According to MS2, platinum in Im-3m has an electronic density of states at the Fermi level N(EF) of 0.901 states/eV per atom and an average Fermi velocity of 7.520 10⁵ m/s.
According to DFT (PBEsol), GeSi5 in C2/m (+3.6% biaxial strain in the (100) plane) has a lattice parameter a of 14.10 Å, a b of 3.993 Å, a c-axis length of 9.550 Å, a crystallographic density Dx of 2.757 g/cm^3, a mean nearest-neighbor separation of 2.384 Å and a shortest Ge–neighbor distance in the first coordination shell of 2.426 Å.
At the DFT (PBE) level, Cs2AgYCl6 in P4/mmm shows a calculated smallest valence-to-conduction band gap at the same k-point of 2.711 eV.
According to DFT (PBEsol), elpasolite AlLiNa2H6 (-1% uniaxial deformation along [110]) (remark: doubtful) has an electron band mass of 0.43 m_e.
According to MACE-MPA-0 (machine-learned potential), Pa3Sb4 in I-43d (-0.5% uniaxial deformation along [110]) has a strain-induced change in total energy of 0.213 meV atom⁻¹ and a σ (uniaxial, tension positive) of -0.510 GPa.
At the DFT (PBEsol) level, orthorhombic perovskite barium titanate (biaxially strained by -1.6% in the (001) plane) shows a lowest optical-branch frequency at the BZ center (negative for an imaginary mode) of 158.1 cm-1, a mean electronic dielectric constant ε∞ of 6.180 and a polarization-averaged long-wavelength refractive index of 2.486. Experimentally, unstrained BaTiO3 (P4mm) has an electronic permittivity of 5.4. Experimentally, unstrained BaTiO3 (orthorhombic, Amm2) has a refractive index of 2.395 (at 589 nm, least principal value).
At the DFT (PBE) level, LiNbO3-type magnesium metasilicate (biaxially strained by -2.4% in the (0001) plane) shows a lattice strain perpendicular to the (0001) planes of 1.377 %.
According to HSE06@PBE, WZ aluminum arsenide has a calculated smallest valence-to-conduction band gap at the same k-point of 2.560 eV. When AlAs (F-43m) is measured, the smallest direct gap is 3.02 eV (at room temperature).
According to DFT (PBE), GaInSb2 in P3m1 (biaxially strained by +2% in the (0001) plane) (remark: without LO-TO splitting) has a maximum zone-center phonon frequency (no LO-TO splitting) of 184 cm-1.
At the CHGNet 0.3.0 (machine-learned potential) level, a freestanding sheet of SnSSe (in-plane strain: +1%, biaxial) shows a lowest optical-branch frequency at the BZ center (negative for an imaginary mode) of 103.7 cm-1.
According to PET-OMat-S (machine-learned potential), Ga2Al2Ni7 in P-6m2 (remark: without LO-TO splitting) has a maximum zone-center phonon frequency (no LO-TO splitting) of 377 cm-1.
At the PBE+D3(BJ) level, W2S3Se in P3m1 (at 1.5 GPa) (remark: without LO-TO splitting) shows a maximum zone-center phonon frequency (no LO-TO splitting) of 435 cm-1.
At the PET-MAD-S 1.6 (machine-learned potential) level, LuNaO2 in R-3m shows a lowest optical-branch frequency at the BZ center (negative for an imaginary mode) of 139.5 cm-1.
At the PET-OMAD-S (machine-learned potential) level, PtPdTe4 in P21/c (+2.4% uniaxial strain along [001]) shows a mean atomic volume of 23.9 Å³ per atom.
At the r2SCAN meta-GGA level, a freestanding sheet of MoWS4 (uniaxially strained in-plane by +1.5%, normal to a shortest lattice vector, remaining dimensions unchanged) shows a calculated smallest valence-to-conduction band gap at the same k-point of 1.734 eV.
At the DFT (PBEsol) level, germanium-II shows a DOS within ~0.2 eV of EF of 0.390 states/eV per atom and an average Fermi velocity of 13.80 10⁵ m/s.
According to PW91, NaAu3S2 in Fd-3m (remark: doubtful: the gap is so narrow that the bands may be inverted) has an electron band mass of 0.13 m_e.
At the PBE+D3(BJ) level, AlSb in F-43m shows a mean atomic volume of 29.5 Å³ per atom. Experiment gives AlSb (F-43m) a volume of 28.86 Å³/atom (diffraction).
According to PBE+U, MnS2O6 in P21/c has a highest spin moment of any atom of 4.560 μ_B.
At the MACE-MPA-0 (machine-learned potential) level, VCrSe4 in Imma (under 1 GPa pressure) shows a mean atomic volume of 20.7 Å³ per atom.
According to DFT (PBE), AgCu2Al in R-3m (at 4 GPa) has a volumetric strain of -2.933 %.
According to r²SCAN+SOC, rocksalt indium arsenide has a bulk modulus K of 72 GPa. In the lab, it shows a bulk modulus of 40.6 GPa (rock-salt, high-pressure phase, extrapolated to zero pressure, EDXD).
According to DFT-LDA, La2LuAlO6 in C2/m has an electron band mass of 1.06 m_e.
According to DFT (PBEsol), SnTiBa2O6 in P4/mmm (biaxially strained by +3% in the (001) plane) has a strain-induced change in total energy of 21.99 meV atom⁻¹ and an average of the two in-plane principal stresses (tension taken as positive) of 8.425 GPa.
At the DFT-LDA level, MnBiTe3 in C2/m shows a magnetic moment per atom of 0.00 μ_B/atom.
At the PBE+D3(BJ) level, MoWSSe3 in P3m1 (biaxially strained by -1% in the (0001) plane) shows a strain-induced change in total energy of 3.114 meV atom⁻¹ and an average of the two in-plane principal stresses (tension taken as positive) of -2.522 GPa.
At the DFT (PBEsol) level, ilmenite-type manganese metagermanate (under 10 GPa pressure) shows a calculated VBM–CBM gap of 1.19 eV.
At the PET-OMat-S (machine-learned potential) level, Pt3Co3FeMn in R-3m shows a mean atomic volume of 13.3 Å³ per atom.
At the PET-OMAD-S (machine-learned potential) level, tin selenide in F-43m shows a mean atomic volume of 36.7 Å³ per atom. When SnSe (Fm-3m) is measured, the volume is 27.27 Å³/atom (diffraction).
At the DFT (PBE) level, Cr2CoGa in Fm-3m (remark: doubtful) shows a DOS within ~0.2 eV of EF of 1.130 states/eV per atom, an average Fermi velocity of 1.860 10⁵ m/s and a highest spin moment of any atom of 2.215 μ_B.
According to DFT (PBEsol), ZrTiO4 in Cmmm (in the HfZrO4 lattice) has a mean nearest-neighbor separation of 2.050 Å and a ⟨d⟩ from the Ti site to its 6 NNs of 2.039 Å.
According to PBEsol+SOC, Sn3Ge2C in P3m1 (-3.6% biaxial strain in the (0001) plane) has a calculated VBM–CBM gap of 0.00 eV.